ordered Mg0.75Hg0.25Te in P-43m by HSE06 with spin-orbit coupling => calculated band gap Eg 1.70 eV
Al5 As3 S3 in Cm by r2SCAN+rVV10 => calculated band gap Eg 1.95 eV
KPd4F12 in Im-3 by DFT-r2SCAN => calculated band gap Eg 0.00 eV
Al7 Pd2 Th3 in R-3m by DFT-r2SCAN => calculated band gap Eg 0.00 eV
Sr3ReN4 in Fmm2 by DFT-r2SCAN => calculated band gap Eg 0.00 eV
Rh3Ge5 in P21/c, start: HSE06 by GW (G0W0@HSE06) => calculated band gap Eg 0.40 eV
delafossite silver aluminate in R-3m by an optimally tuned hybrid with spin-orbit coupling => calculated band gap Eg 3.50 eV; vs measured: band gap = 3.2 eV (3-layer polytype, powder, diffuse reflectance)
YAg3O4 in Pm-3n by DFT-r2SCAN => calculated band gap Eg 0.00 eV
CuPS in Pnma by DFT-HSE06 => calculated band gap Eg 0.54 eV
defect chalcopyrite zinc thiogallate by evGW0 => calculated band gap Eg 4.17 eV
O6 Pb1 Zr2 in P-31m by DFT-HSE06 => calculated band gap Eg 2.78 eV
chalcopyrite silver aluminium sulfide by DFT-HSE06 => calculated band gap Eg 3.17 eV; vs measured: band gap = 3.13 eV (chalcopyrite)
Ga2 S5 Sr2 in Pbca by DFT-HSE06 => calculated band gap Eg 3.72 eV
Ga5As3Se3 in Cm by HSE06 with spin-orbit coupling => calculated band gap Eg 1.58 eV; vs measured: Ga2.5As1.5Se1.5 (alloy, sphalerite, F-43m): band gap = 1.6 eV (conductivity and Hall vs temperature)
La1 O6 Rb3 Sb2 in P-3m1 by DFT-HSE06 => calculated band gap Eg 4.02 eV
ordered InAs0.25P0.75 in P-43m by DD-r2SCANH with spin-orbit coupling => calculated band gap Eg 1.20 eV
Mg1 O10 P2 Ti2 in P21/c by r2SCAN0 => calculated band gap Eg 6.29 eV; vs measured: band gap = 3.37 eV (powder, diffuse reflectance)
Ag2 Mg1 Si1 Te4 in I-42m by DFT-r2SCAN => calculated band gap Eg 0.99 eV
Ag2 S3 in Fdd2 by DFT-HSE06 => calculated band gap Eg 1.71 eV
Lu2MgS4 in Fd-3m by r2SCAN0 => calculated band gap Eg 3.89 eV
Ga2 Ge1 Mg1 N4 in I-42m by DD-RSH-CAM with spin-orbit coupling => calculated band gap Eg 4.00 eV
Cu2NiO3 in Pmmn by DFT-r2SCAN => calculated band gap Eg 1.08 eV
TlPt2S3 in P-3m1 by DFT-HSE06 => calculated band gap Eg 1.77 eV
Ga4 Se8 Sn1 in R3m by HSEsol => calculated band gap Eg 0.50 eV
La1 Nd1 Se3 in Pnma by r2SCAN+rVV10 (remark: 4f levels left out) => calculated band gap Eg 0.88 eV
Ho1 O12 Y7 in I212121 by DFT-HSE06 (remark: 4f levels left out) => calculated band gap Eg 5.64 eV
Hf3 N4 Na1 in P63/mmc by DFT-r2SCAN => calculated band gap Eg 0.00 eV
I4 Sr1 in C2/m by DFT-HSE06 => calculated band gap Eg 2.52 eV
Ba1 Ca2 O12 Y6 in P-6 by DFT-r2SCAN => calculated band gap Eg 3.61 eV
sodium peroxide in P-62m by r2SCAN0 => calculated band gap Eg 5.21 eV
BiScSe3 in Pnma by DD-r2SCANH with spin-orbit coupling => calculated band gap Eg 1.41 eV
Cd1 Hg2 Se3 in Imm2 by DFT-HSE06 => calculated band gap Eg 0.33 eV